According to r²SCAN, Sr3ScAs3 (Cmce, #64) has an average volume per atom of 30.7 Å³/atom.
According to r²SCAN, K5TaO4 (P4/nbm, #125) has a polarization contrast in reflectance at 633 nm of 13 points, an average interband ε2 from 800 to 2500 nm of 1.1, a mean absorption cross section per unit volume of a small sphere in water at wavelengths from 700 to 1350 nm of 32.5 μm² per μm³ and a mean absorption cross section per unit volume of a small sphere in water at wavelengths from 400 to 700 nm of 10.7 μm² per μm³.
According to r2SCAN+rVV10, WO2 (R3m, #160) has a compression modulus of 121 GPa.
According to Boltzmann equation in r2SCAN, with Ge's mass set to 118.7, PaCoGe (F-43m, #216) (temperature: 300, mass of: Ge, mass: 118.7) has a share of κ_lat due to interband phonon tunnelling at 300 K (r2SCAN, Boltzmann equation, mass substitution on one element) of 8.00 %, a four-phonon scattering fraction for heat-carrying modes at 300 K from the Boltzmann transport equation with r2SCAN and an altered atomic mass for one element of 15.0 %, a phonon mean free path at 50% cumulative lattice thermal conductivity at 300 K (BTE, r2SCAN, one element's mass changed) of 5.9 nm, a BTE-calculated LTC along the a axis at 300 K using r2SCAN with one element assigned a different mass of 2.53 W/(m·K), a b-axis lattice thermal conductivity at 300 K (BTE, r2SCAN) with the atomic mass of one element changed of 2.53 W/(m·K) and a lattice thermal conductivity along the c axis at 300 K (BTE, r2SCAN, one element's mass modified) of 2.53 W/(m·K).
According to r2SCAN+D4, orthorhombic V2O5 (Pmmn, #59) has a maximum M2 (longitudinal acoustic mode) of 110.47 10⁻¹⁵ s³/kg, a maximum Brillouin figure of merit n⁷p²/(ρv) of 1540.4 10⁻⁹ m² s/kg, a mean refractive index change per unit pressure of 38.31 10⁻³ per GPa and a highest photoelastic stress coefficient of 24.1 per TPa.
At the PBEsol level, Nb5TcNi2B6 (Cm, #8) shows a heat of formation of -0.70 eV/atom.
According to Boltzmann equation in r2SCAN, Cd4SeS3 (I-42m, #121) (temperature: 300, grain: 50) has a lattice thermal conductivity (κxx + κyy + κzz)/3 at 300 K (r2SCAN, BTE) of 8.63 W/(m·K), a lattice contribution to the thermal conductivity along the least conducting axis at 300 K, calculated by solving the BTE with the r²SCAN functional of 8.62 W/(m·K), a ratio of maximum to minimum directional lattice thermal conductivity at 300 K from the Boltzmann transport equation with the r2SCAN functional of 1.01, an average relative linewidth ⟨Γ/ω⟩ at 300 K from the r2SCAN phonon Boltzmann equation of 1.62 %, a ratio of coherence conductivity κc to total lattice thermal conductivity κL at 300 K (BTE with the r2SCAN functional) of 1.33 % and an average lattice thermal conductivity at 300 K for a grain size of 50 nm (r2SCAN) of 2.6 W/(m·K).
As measured, GeO2 (P42/mnm) has a volume of 9.26 Å³/atom (diffraction). At the r²SCAN level, rutile GeO2 shows an average volume per atom of 9.3 Å³/atom.
According to r²SCAN, the (100) face of Ag2CuTaS4 (P-42m, #111) has an ionization energy of 4.54 eV.
At the r2SCAN+U level, Mg6ZnVO8 (P4/mmm, #123) shows an average volume per atom of 9.5 Å³/atom.
According to HSE06, InSbSi2Se6 (P-31c, #163) has a calculated smallest direct gap of 1.22 eV.
According to r²SCAN, ZnGa4ON4 (R3m, #160) has a heat of formation of -0.83 eV/atom.
According to r²SCAN, Ge3W2O12 (R-3c, #167) has a heat of formation of -1.96 eV/atom.
According to r²SCAN, LiCoB4 (Cmmm, #65) has a calculated band gap of 0.00 eV.
According to r²SCAN, Pb2SnGeS4 (R3m, #160) has a heat of formation of -0.44 eV/atom.
At the r2SCAN+rVV10 level, Al4GeTe (P4/nmm, #129) shows a heat of formation of 0.06 eV/atom.
According to r2SCAN+rVV10, VAsO3 (R-3) (temperature: 300) has a 4ph scattering rate Γ_4ph normalised by the total rate for heat-carrying modes at 300 K (BTE with r2SCAN force constants) of 4.0 % and a phonon mean free path at which the normalized cumulative κL reaches 0.5 (BTE with r2SCAN, T = 300 K) of 149.1 nm.
According to r²SCAN, RaPbF6 (R-3, #148) has an ion-clamped dielectric constant (r²SCAN) of 2.57.
According to r²SCAN, ZrHgCd2 (P4/mmm, #123) has a ρ of 10.17 g/cm^3, an energy relative to competing phases of -6 meV per atom, a cohesion energy of 2.23 eV/atom and a DOS(EF) of 0.74 per eV per atom.
At the r2SCAN+rVV10 level, PdTe3 (R-3m, #166) shows a compression modulus of 75 GPa.
According to r²SCAN, the (01-2) surface of K2GeH2 (P-1) has a γ_surf of 0.14 J/m².
At the strained cells' stresses (r2SCAN+rVV10) level, In2Se3 (Cc, #9) (temperature: 600, bands: hse06, carriers: electrons, doping: 19) shows a longitudinal modulus used as AMSET input of 54 GPa.
At the r²SCAN level, Ba2YAlO5 (P21/c, #14) shows an average volume per atom of 16.1 Å³/atom.
At the PBEsol level, ZnCoS2 (P-4m2, #115) shows a ρ of 4.47 g/cm^3 and an energy relative to competing phases of 226 meV per atom.
At the r²SCAN level, the (101) face of Li2O (P42/mnm, #136) shows a γ_surf of 0.92 J/m².
At the HSE06 level, KNaAu2O4 (C2/m, #12) shows a calculated band gap of 2.99 eV.
According to HSE06 with spin-orbit coupling, BiRuIrTeSeS (P21) has an overall uniaxial spin fraction at the conduction band minimum in HSE06 of 73 %, a HSE06 VBM valley splitting of 0.000 meV and an Eg^dir − Eg (HSE06+SOC) of 0.73 eV.
According to HSE06, Zn5O4F2 (Amm2, #38) has a calculated smallest direct gap of 2.89 eV.
According to a fit to the RPA's screening (on r2SCAN's bands), GeRuSe (Pmn21, #31) has an inverse screening length of 1.40 Å⁻¹.
According to Boltzmann equation in r2SCAN, MgBeMn2Ga3AlMo3O16 (P3m1, #156) (temperature: 300) (remark: without scattering by spins) has an average κL (r2SCAN, 300 K) of 11.0 W/(m·K), a lattice contribution to the thermal conductivity along the least conducting axis at 300 K, calculated by solving the BTE with the r²SCAN functional of 8.65 W/(m·K) and a ratio of maximum to minimum directional lattice thermal conductivity at 300 K from the Boltzmann transport equation with the r2SCAN functional of 1.40.
According to r²SCAN, V3SiC (Cmcm) has a heat of formation of -0.63 eV/atom.
According to r²SCAN, Ta9WGa6C2 (P312, #149) has a compression modulus of 215 GPa.